First-principles data

Calculations on Ba2SbVO6 (space group Fm-3m) with DFT (PBEsol) yield a mass per unit volume of 6.829 g/cm^3, a mean distance to the closest neighbouring atom of 2.184 angstrom, a lattice constant a of 8.085 angstrom and a mean distance d_avg of the 6 nearest atoms from the Sb site of 2.013 angstrom.
Calculations on InAsO4 (indium arsenate) (space group P3121) with MACE-MPA-0 (machine-learned potential) yield a VRH shear modulus G of 12.63 GPa, a VRH Young's modulus of 31.17 GPa, an elastic constant C11 of 30.49 GPa, an elastic constant C12 of 10.57 GPa, an elastic constant C13 of 12.21 GPa and an elastic constant C33 of 49.24 GPa.
Calculations on Ti3C2Ge (space group P63/mmc) (-2% uniaxial strain along [1-100]) with PET-OMAD-S (machine-learned potential) yield an atomic volume of 11.9 Å^3/atom.
With DFT (PBEsol), we obtain for KMgScN2 (space group P-4m2) (+1.6% uniaxial strain along [001]) a lattice constant a of 3.895 angstrom, a c of 6.304 angstrom, a mass per unit volume of 2.368 g/cm^3, a mean distance to the closest neighbouring atom of 2.301 angstrom, a smallest first-neighbour distance of magnesium of 2.119 angstrom and a longest Mg–neighbour distance in the first coordination sphere of 2.119 angstrom.
Calculations on vacancy-ordered double perovskite cesium hexabromostannate (space group Fm-3m) with DFT (PBEsol) yield an atomic volume of 35.1 Å^3/atom.
With DFT (PBE), we obtain for Ni2AuSn (space group Fm-3m) a K_0 of 147 GPa.
Calculations on Zr3SiO8 (space group Pmmm) with LAK yield a conduction-band effective mass of 0.92 m0.
Calculations on SrHfO3 (strontium hafnate) (space group Cmcm) (+1% [100] uniaxial strain, lateral dimensions fixed) with HSE06@PBE yield a calculated minimum direct band gap of 5.739 eV. Measurements on SrHfO3 (Pnma) find a band gap of 6.1 eV (film, spectroscopic ellipsometry).